Computed values

When AlB2-type lutetium diboride [P6/mmm] is calculated with PET-OMat-S (machine-learned potential), the cell volume per atom is 11.3 Å³ per atom. Measurements on LuB2 (P6/mmm) find a volume of 11.26 Å³/atom (diffraction). We ran WC on VAu3Se4 [P-43m] (-0.75% isotropic strain within the (110) plane) and found that its cell volume per atom is 26.6 Å³ per atom. We ran r²SCAN on NiBaGe [Pnma] and found that its cell volume per atom is 26.3 Å³ per atom. In experiments on it, the volume is 25.03 Å³/atom (293 K, diffraction). We ran r2SCAN+rVV10 on BN [Fmm2] (at 0.5 GPa) and found that its cell volume per atom is 8.7 Å³ per atom. Measurements on BN (F-43m) at ambient pressure find a volume of 5.91 Å³/atom (diffraction). When KAgTe [P-6m2] is calculated with PET-MAD-S 1.6 (machine-learned potential), the cell volume per atom is 32.6 Å³ per atom. When Ag2AuMg4 [R-3m] is calculated with r²SCAN, the cell volume per atom is 19.6 Å³ per atom. When BiLi2Rb [Pmmn] is calculated with WC, the cell volume per atom is 30.8 Å³ per atom. We ran r²SCAN on LaPdAsF [P4/nmm] and found that its cell volume per atom is 18.3 Å³ per atom. When Al (aluminium) [Fm-3m] (ε_[111] = -3.6%, uniaxial) is calculated with r²SCAN (remark: doubtful: the k-mesh, or the interpolation on it, may be too coarse), the cell volume per atom is 15.6 Å³ per atom. Measurements on unstrained Al (Fm-3m) find a volume of 16.60 Å³/atom (diffraction). We ran DFT-LDA on Al2HfSc3C2 [P3m1] and found that its cell volume per atom is 16.5 Å³ per atom. When MoFeLaC2 [I-4m2] is calculated with HSE, the cell volume per atom is 13.4 Å³ per atom. When CdMoN2 [P63/mmc] is calculated with DFT-LDA, the cell volume per atom is 11.1 Å³ per atom.